Compound	Symmetry	System	Method	Result	expt.
MoZrGe	#139	-	DFT-r2SCAN	magnetic moment 0.00 μ_B/atom	-
Pd₅Br₂Cl₈	#12	-	r2SCAN+rVV10	E_form -0.62 eV atom⁻¹	-
Gd2AsTe	I41/amd	-	DFT-r2SCAN	mean atomic volume 27.9 Å³ per atom	-
Sr₂LiBrO₆	#225	-	DFT-r2SCAN	mean atomic volume 11.6 Å³ per atom	-
Y2O3	R-3c	-	DD-r2SCANH with spin-orbit coupling	theoretical E_gap 7.17 eV	Y2O3 (cubic, Ia-3): band gap 5.6 eV
GaPdLiF₆	#163	transition: Néel	r2SCAN linear response, mean field	molecular-field Néel point from a linear-response calculation 32 K	-
Ti₂ThN₄	#15	-	DFT-r2SCAN	E_form -1.72 eV atom⁻¹	-
Ti₅K₂O₈N₂	#12	-	DFT-HSE06	theoretical minimum vertical gap between the valence and conduction bands 3.54 eV	-
HfBi₂O₄Te	#123	-	DFT-r2SCAN	E_form -1.91 eV atom⁻¹	-
RbMgBi	P4/nmm	-	DFT-PBE	mean atomic volume 37.0 Å³ per atom	-
PbCa₃Se₄	#221	-	r2SCAN+rVV10	shear modulus G 34 GPa; Young modulus 83 GPa	-
CoCs₂O₃	#12	-	a learned potential, harmonic, on a structure that the potential relaxed and DFT didn't	lowest zone-center optical phonon frequency (MLIP, imaginary shown as negative) 18 1/cm; ML-potential frequency of the top Gamma-point phonon excluding the LO shift 707 1/cm; lowest phonon frequency at cell-doubling wavevectors from a machine-learning potential (negative if imaginary) -5 1/cm; highest phonon wavenumber calculated with a machine-learning force field 736 1/cm	-
Fe₆CaP₄	#38	-	DFT-r2SCAN	volumetric mass density 5.98 g/cm3; signed distance to the hull of all other phases (positive above) 79 meV atom⁻¹; cohesive energy Ec 4.41 eV atom⁻¹; density of states at the Fermi energy 0.50 per eV per atom	-
SbSeOF7	P1	-	r2SCAN+D4	theoretical minimum vertical gap between the valence and conduction bands 5.40 eV	-
SrGaO(BO3)	R3	-	DFT-HSE06	mean atomic volume 11.9 Å³ per atom	SrGaO(BO3) (Pccn): volume 14.18 Å³/atom (diffraction)
tetragonal YOF	-	-	PBE0	mean atomic volume 13.3 Å³ per atom	YOF (R-3m): volume 13.10 Å³/atom (diffraction)
CuZr₂	#140	spin polarization neglected	DFT-r2SCAN	volumetric mass density 7.17 g/cm3; cohesive energy Ec 5.20 eV atom⁻¹; density of states at the Fermi energy 1.30 per eV per atom	-
SiC	#39	-	DFT-PBE	volumetric mass density 2.97 g/cm3; signed distance to the hull of all other phases (positive above) 165 meV atom⁻¹; cohesive energy Ec 6.25 eV atom⁻¹	SiC (phase not stated): density 3.2 g/cm³ (fibre); SiC (β, F-43m): cohesive energy 1227 kJ/mol (0 K, from formation enthalpies)
Mg3FeH6	Cmcm	-	DFT-r2SCAN	E_form -0.26 eV atom⁻¹	-
Hg₃O₅Te	#156	-	r2SCAN+rVV10	volumetric mass density 9.12 g/cm3; signed distance to the hull of all other phases (positive above) 156 meV atom⁻¹; cohesive energy Ec 2.68 eV atom⁻¹	-
CaSnO₄H₂	#43	-	r2SCAN+rVV10	theoretical E_gap 3.26 eV	-
Zr3Fe4Ge4	Immm	double counting: fixed, kelvin: 600	PBEsol+DMFT at 600 K with a fixed double counting, paramagnetic	DMFT-calculated electronic gap of the paramagnet 0.0 eV; DMFT mass enhancement 2.1; Sommerfeld constant per formula unit calculated within DMFT 81.7 mJ/(mol K²); maximum persistent local moment μ_loc (one Cartesian component, paramagnetic DMFT) 1.0 μB; maximum root-mean-square z component of the instantaneous local moment in DMFT 2.01 μB	-
ThCsBrCl₄	#14	-	r2SCAN+rVV10	volumetric mass density 4.12 g/cm3; signed distance to the hull of all other phases (positive above) 20 meV atom⁻¹; cohesive energy Ec 4.43 eV atom⁻¹	-
FeSi	#14	-	DFT-r2SCAN	volumetric mass density 6.36 g/cm3; signed distance to the hull of all other phases (positive above) 45 meV atom⁻¹; cohesive energy Ec 4.90 eV atom⁻¹; density of states at the Fermi energy 0.41 per eV per atom	FeSi (P213): density 6.1 g/cm³
MnNiBeO₄	#62	-	r2SCAN+U	E_form -2.01 eV atom⁻¹	-
In₂AuCuTe₄	#111	-	DFT-HSE06	theoretical E_gap 1.27 eV	-
GaCr₂N	#194	-	DFT-r2SCAN	volumetric mass density 6.70 g/cm3; signed distance to the hull of all other phases (positive above) 32 meV atom⁻¹; cohesive energy Ec 4.11 eV atom⁻¹; density of states at the Fermi energy 0.48 per eV per atom	density 6.82 g/cm³ (theoretical density from lattice parameters)
Mn2TiO5	Cc	-	r2SCAN+U	highest magnetic moment on any atom 3.40 μB; saturation magnetization 1.11 T; energy of the lowest non-ferromagnetic order relative to the ferromagnetic state 6 meV per magnetic atom	-
BaZnGe2S6	P1	-	r2SCANh	magnetic moment 0.00 μ_B/atom	-
KGeCl₃	#11	-	G0W0@r2SCAN	theoretical minimum direct gap minus fundamental gap from G0W0, excluding exciton binding 0.02 eV	-
TaKS₃	#33	-	r2SCAN+rVV10	mean atomic volume 24.9 Å³ per atom	-
RhTc₂V	#63	-	DFT-r2SCAN	shear modulus G 68 GPa; Young modulus 188 GPa	-